Calculated properties

* B2Al2P3As in P3m1, No. 156: HISS calculated minimum direct band gap 2.312 eV
* Al2PSb in R3m, No. 160, at 1 GPa: DFT-PBEsol calculated minimum direct band gap 0.493 eV
* magnesium zinc mercury sulfide MgZnHg2S4 in I-42m, No. 121: DFT-PBEsol calculated minimum direct band gap 0.795 eV
* cubic tricopper nitride, +3% axial strain along [111] at fixed cross-section: AM05 (remark: doubtful: the gap is so narrow that the bands may be crossed or inverted) calculated minimum direct band gap 0.545 eV [observed: Cu3N (Pm-3m): smallest direct gap 2.15 eV (film, direct, activated reactive evaporation)]
* La3O4Cl in P4/mmm, No. 123: DFT-HSE06 calculated minimum direct band gap 4.236 eV
* HgZnTe2 in P-4m2, -1.5% biaxial strain in the (001) plane: evGW@r2SCAN calculated minimum direct band gap 0.960 eV
* ilmenite-type LiNbO3 in R-3: GW (G₀W₀@PBEsol) calculated minimum direct band gap 5.957 eV [observed: LiNbO3 (R3c): smallest direct gap 4.12 eV (optical absorption)]
* double perovskite strontium aluminum tantalate in Fm-3m, No. 225, at 8 GPa: DD-PBE0 calculated minimum direct band gap 5.800 eV
* potassium lithium selenide KLiSe in P4/nmm, No. 129: SCAN calculated minimum direct band gap 3.232 eV
* Zr-Au-In compound ZrAuIn in F-43m, No. 216: DFT-PBEsol calculated minimum direct band gap 0.520 eV
* LaLuNb2O8 in Cm, +1% biaxial strain in the (001) plane: HISS calculated minimum direct band gap 5.274 eV
* SrCa5P3At3 in Cm, No. 8, at 3 GPa: optPBE-vdW calculated minimum direct band gap 1.862 eV